Computed values

According to r2SCAN, the (10-10) Ca<sub>4</sub>O<sub>9</sub>V<sub>2</sub> surface (P-3c1, No. 165) (2 Ca termination above O) has an E<sub>surf</sub> of 0.81 J m⁻².
According to r2SCAN+rVV10 with HSE06 band edges, interstitial In in In2Te3 (I41md) (in the growth that favours it most) (remark: further charges may be stable) has a formation energy (charge +3, Fermi level at VBM) of 0.45 eV, a formation energy (charge +2, Fermi level at VBM) of 0.32 eV, a formation energy (charge +1, Fermi level at VBM) of 0.31 eV and a formation energy (charge 0, Fermi level at VBM) of 2.16 eV.
According to r2SCAN with HSE06 band edges, substitutional Li on the Sr site (Li<sub>Sr</sub>) in strontium germanate (SrGeO<sub>3</sub>) (P-1, No. 2) (atomic position 2i: 0.42, 0.84, 0.99) (remark: further charges may be stable) has a ZPL energy for electron capture by the 0 charge state of 3.67 eV, a reorganization energy for electron capture by the q = 0 defect of 1.23 eV, an average phonon energy for electron capture in charge state 0 of 55 meV, a lower-bound estimate of the Huang–Rhys parameter S for electron trapping in charge state 0 of 22.5, a configuration-coordinate crossing-point barrier for electron capture by the 0 charge state of 1.21 eV and an emission peak energy for radiative electron capture in charge state 0 of 2.44 eV.
According to r2SCAN, diffusion of interstitial Mn in rutile tin dioxide (charge state +2, unpaired electrons: 5) has an E<sub>mig</sub> along [0 0 1] of 0.19 eV and an E<sub>m</sub> (3D, upper bound) of 1.74 eV.
According to r2SCAN, the Hf–C complex (Hf<sub>Si</sub>–C<sub>Si</sub>) in α-quartz silica (P3<sub>2</sub>21, No. 154) (remark: C_Si–Hf_Si can rearrange into a lower defect) has a donor level (1+/0) above E<sub>v</sub> of 0.30 eV.
According to r2SCAN, tungsten trioxide (WO<sub>3</sub>) (P2<sub>1</sub>/c, No. 14) has a volume of 13.3 Å³/atom. In the lab, WO3 (P4/nmm) shows a volume of 13.83 Å³/atom (diffraction).
At the r2SCAN with HSE06 band edges level, In on Au's site in AuInS (P21/c) shows a FWHM at 300 K of the luminescence from hole capture by a centre of charge +1 of 0.27 eV.
At the r2SCAN+rVV10 with HSE06 band edges level, F on S's site in Ba2BiInS5 (Cmc21) (site 4a at 0 0.5 0.91) shows a transition level (1+/1−) above E<sub>v</sub> of 1.80 eV and a transition level (1+/1−) below E<sub>c</sub> of 0.47 eV.
At the r2SCAN with HSE06 band edges level, a vacant Cd site (Va<sub>Cd</sub>) in BeCd<sub>4</sub>S<sub>5</sub> (I-4, No. 82) (under the most favorable growth conditions for the defect) (remark: further charges may be stable) shows a formation energy (charge +4, Fermi level at VBM) of 0.76 eV, a formation energy (charge +3, Fermi level at VBM) of 0.86 eV, a formation energy (charge +2, Fermi level at VBM) of 0.86 eV, a formation energy (charge 0, Fermi level at VBM) of 2.33 eV, a formation energy (charge -1, Fermi level at VBM) of 3.29 eV and a formation energy (charge -2, Fermi level at VBM) of 4.56 eV.
At the r2SCAN level, a randomly mixed alloy of Ag<sub>0.75</sub>Cu<sub>2.25</sub>PS<sub>4</sub> (Pmn2<sub>1</sub>, No. 31) shows a ⟨d<sub>NN</sub>(Ag–S)⟩ of 2.50 Å and a ⟨d<sub>NN</sub>(Cu–S)⟩ of 2.31 Å.
At the r2SCAN with HSE06 band edges level, substitutional Li on the Sr site (Li<sub>Sr</sub>) in CuLuS<sub>3</sub>Sr (Cmcm, No. 63) (under the most favorable growth conditions for the defect) shows a formation energy with the Fermi level at midgap of 0.10 eV.
At the r2SCAN level, diffusion of interstitial K in rock-salt magnesium oxide (charge state +1) (remark: The lowest form's or the saddle's largest moves, in the smaller cell and then in HSE06, add up to over 0.8 Å, so HSE06's value is less sure) shows a migration barrier in all three dimensions of 1.23 eV.
According to r2SCAN+U, the (110) surface of Zn2WO4 (C2/c) (ending in Zn over O) has a tensile surface stress τ averaged over in-plane directions of -0.7 N/m.
According to HSE06, substitutional Mo on the Y site (Mo<sub>Y</sub>) in YAG (YAG) (Ia-3d, No. 230) has a triple donor level (3+/2+) above E<sub>v</sub> of 0.53 eV, a triple donor level (3+/2+) below E<sub>c</sub> of 5.78 eV, a double donor level (2+/1+) above E<sub>v</sub> of 2.02 eV, a double donor level (2+/1+) below E<sub>c</sub> of 4.28 eV, a donor level (1+/0) above E<sub>v</sub> of 3.96 eV and a donor level (1+/0) below E<sub>c</sub> of 2.34 eV.
According to r2SCAN, the (111) AlCMn<sub>3</sub> surface (Pm-3m, No. 221) (Mn<sub>3</sub>Al termination above C) has a work function φ of 4.38 eV.
At the r2SCAN with HSE06 band edges level, interstitial O in InNbO4 (P2/c) (in the growth that favours it most) (remark: further charges may be stable) shows a formation energy (charge +2, Fermi level at VBM) of 0.63 eV, a formation energy (charge +1, Fermi level at VBM) of 1.58 eV, a formation energy (charge 0, Fermi level at VBM) of 2.88 eV, a formation energy (charge -1, Fermi level at VBM) of 5.86 eV and a formation energy (charge -2, Fermi level at VBM) of 8.25 eV.